Calculated properties

In2PSb (R3m), (11-20) surface, 8.9 Å film
functional: DFT (PBE)
ionization potential (IP): 4.85 eV

epsilon-Lu2S3, (0001) surface, 9.0 Å film
functional: AM05
ionization potential (IP): 6.84 eV

ReAg2Cl6 (R-3, no. 148), freestanding sheet, 1 layer
functional: DFT-LDA
ionization potential (IP): 6.33 eV

ordered HfSe0.5S1.5, freestanding sheet
functional: DFT (PBEsol)
ionization potential (IP): 6.13 eV

SnPb3O4 (I4mm, no. 107), freestanding sheet, 2 layers
functional: r2SCAN meta-GGA
remark: doubtful
ionization potential (IP): 4.98 eV

Rb2KScH6 (Fm-3m, no. 225), (110) surface, 6.5 Å film
functional: DFT (PBE)
ionization potential (IP): 4.41 eV

tetragonal BaO2 (I4/mmm), (001) surface, 6.9 Å film
functional: HSE06@PBE
ionization potential (IP): 5.71 eV

diamond cubic Sn, (001) surface, 16.3 Å film, hydrogen-capped
functional: DFT (PBEsol)
ionization potential (IP): 4.56 eV

ordered Sr0.5Ca0.5Te (P4/mmm, no. 123), (110) surface, 16.2 Å film
functional: HSE06@PBE
ionization potential (IP): 4.99 eV

NaLaOSe (R3m, no. 160), (11-20) surface, 4.0 Å film
functional: DFT (PBE)
ionization potential (IP): 4.83 eV

InGa2PSb2 (Imm2), (010) surface, 4.3 Å film
functional: HSE06 hybrid DFT
ionization potential (IP): 4.86 eV

In3As2Sb (P3m1, no. 156), (11-20) surface, 8.8 Å film
functional: HSE06 hybrid DFT
ionization potential (IP): 5.17 eV

wolframite-type ScTaO4, (010) surface, 11.4 Å film
functional: HSEsol
ionization potential (IP): 8.16 eV

β-BiAsO4, (001) surface, 11.9 Å film
functional: RPBE
ionization potential (IP): 7.19 eV

GaAlAsSb (R3m), (11-20) surface, 4.2 Å film
functional: DFT (PBEsol)
ionization potential (IP): 5.19 eV

InSb, (110)-oriented slab, about 12 Å thick, with Bi for the outermost Sb
functional: DFT (PBEsol)
ionization potential (IP): 4.17 eV

layered hexagonal AlN (P6_3/mmc, no. 194), (11-20) surface, 6.6 Å film
functional: r2SCAN+D3(BJ)
ionization potential (IP): 5.04 eV
observed: AlN (P63mc): ionisation energy 9.5 eV (air-exposed epitaxial film, unchanged after sputter and anneal, synchrotron ARUPS)

ScAlPAs (Pmn2_1, no. 31), (100) surface, 8.2 Å film
functional: DFT (PBEsol)
remark: doubtful: the cells may differ in a second way, such as a distortion that only some of them made, so their differences needn't come from the stated change
ionization potential (IP): 4.65 eV

scrutinyite-type SnO2, (001) surface, 10.5 Å film
functional: DFT (PBEsol)
ionization potential (IP): 7.33 eV
observed: SnO2 (rutile, P42/mnm): ionisation energy 8.5 eV

Ga6Te3SeS2, sheet
functional: DFT (PBEsol)
remark: doubtful
ionization potential (IP): 5.36 eV

ferroelectric orthorhombic ZrO2, (100) surface, 10.5 Å film
functional: vdW-DF-cx
ionization potential (IP): 7.13 eV

CdInAlO4 (R3m, no. 160), (11-20) surface, 8.4 Å film
functional: DFT (PBE)
ionization potential (IP): 5.84 eV

LiSbO2 (P4mm, no. 99), freestanding sheet, 1 layer
functional: rev-vdW-DF2
remark: doubtful
ionization potential (IP): 5.09 eV

In5N2P2As (I-4m2, no. 119), (100) surface, 5.9 Å film
functional: DFT-LDA
ionization potential (IP): 4.97 eV